DFT results

Calculations on Al4C2Sn (space group R3m) with PET-MAD-S 1.6 (machine-learned potential) (remark: without LO-TO splitting) yield an ω_max(Γ) of 820 cm-1. Calculations on Cd2SbCl (space group R-3m) with PET-OMat-S (machine-learned potential) (remark: without LO-TO splitting) yield an ω_max(Γ) of 122 cm-1. With GFN1-xTB (tight binding), we obtain for SiGe (space group P3m1) (at 4 GPa) (remark: without LO-TO splitting) an ω_max(Γ) of 476 cm-1. Measurements on Si0.5Ge0.5 (diamond-type random alloy, Fd-3m) find a highest zone-centre phonon of 490 cm⁻¹ (film, 300 K, Raman scattering). Calculations on In2PSb (space group P3m1) (at 3 GPa) with DFT (LDA) (remark: without LO-TO splitting) yield an ω_max(Γ) of 319 cm-1. With DFT-PBE, we obtain for TiSiC2 (space group P3m1) (remark: without LO-TO splitting) an ω_max(Γ) of 835 cm-1. Calculations on Sn2ZrTiO6 (space group P4/mmm) with SevenNet-l3i5 (machine-learned potential) (remark: without LO-TO splitting) yield an ω_max(Γ) of 793 cm-1. With DFT-PBEsol, we obtain for Fe2CoNi (space group P4/mmm) (remark: without LO-TO splitting) an ω_max(Γ) of 260 cm-1. Calculations on KScHf2O6 (space group Amm2) with SevenNet-l3i5 (machine-learned potential) (remark: without LO-TO splitting) yield an ω_max(Γ) of 777 cm-1.